DFT results

When Co5Pd (Amm2) is calculated with PET-OMat-S (machine-learned potential), the B0 is 174 GPa.

When KSb2 (Fd-3m) is calculated with r2SCAN, the B0 is 36 GPa.

We ran MACE-MPA-0 (machine-learned potential) on TiZr2NbSi8 (Pmm2) and found that its B0 is 144 GPa.

We ran PET-OMAD-S (machine-learned potential) on Ti3Mo3C2P4 (P-3m1) and found that its B0 is 207 GPa.

We ran MACE-MPA-0+D3(BJ) (machine-learned potential) on rutile GeO2 (P42/mnm) and found that its B0 is 215 GPa. In experiments on GeO2 (P42/mnm), the bulk modulus is 265 GPa (rutile).

We ran MACE-MPA-0+D3(BJ) (machine-learned potential) on InGaS2 (R3m) (on the lattice of InGaSe2) and found that its B0 is 17 GPa.

When HfTiN2 (P4/mmm) is calculated with PET-MAD-S 1.6 (machine-learned potential), the B0 is 236 GPa.

We ran PBE on In2GaAs3 (P3m1) and found that its B0 is 51 GPa.

When Li3Co2TaO6 (C2/m) is calculated with MACE-MPA-0 (machine-learned potential), the B0 is 105 GPa.

When 3C-SiC is calculated with PBEsol+D3, the B0 is 225 GPa. In the lab, it shows a bulk modulus of 225 GPa (zinc blende (3C, beta), quoted earlier experiment).

When Ti4Al2CO (P-3m1) is calculated with MACE-MPA-0 (machine-learned potential), the B0 is 156 GPa.

We ran PET-OMat-S (machine-learned potential) on Li5ScN2Te (P4/mmm) and found that its B0 is 50 GPa.

When 1T-HfSe2 is calculated with optB88-vdW, the B0 is 37 GPa.

When Cd2ZnSe3 (Imm2) is calculated with PBEsol, the B0 is 56 GPa.

We ran PET-OMat-S (machine-learned potential) on HfSi5N8 (I-4) and found that its B0 is 220 GPa.

When TiSiO4 (Cmmm) is calculated with PBEsol, the B0 is 257 GPa.

When WC-type VN is calculated with PBEsol, the B0 is 363 GPa. In the lab, VN (B1, Fm-3m) shows a bulk modulus of 268 GPa (film on MgO substrate).

When AuLiI2 (R3m) is calculated with PET-OMat-S (machine-learned potential), the B0 is 21 GPa.

When TiS2 (P63mc) is calculated with PBE+D3(BJ), the B0 is 43 GPa. Experiment gives TiS2 (P-3m1) a bulk modulus of 45.9 GPa.

When GeSnSSe (P4/mmm) is calculated with PBE, the B0 is 55 GPa.

When In3PAs2 (Imm2) is calculated with r2SCAN+rVV10, the B0 is 64 GPa.

When LiBeAs (P4/nmm) is calculated with PBE, the B0 is 55 GPa.

When W3NbGeSi7 (Cm) is calculated with PET-OMat-S (machine-learned potential), the B0 is 196 GPa.

We ran SevenNet-l3i5 (machine-learned potential) on Zn3PbSn2P6 (P-4m2) and found that its B0 is 59 GPa.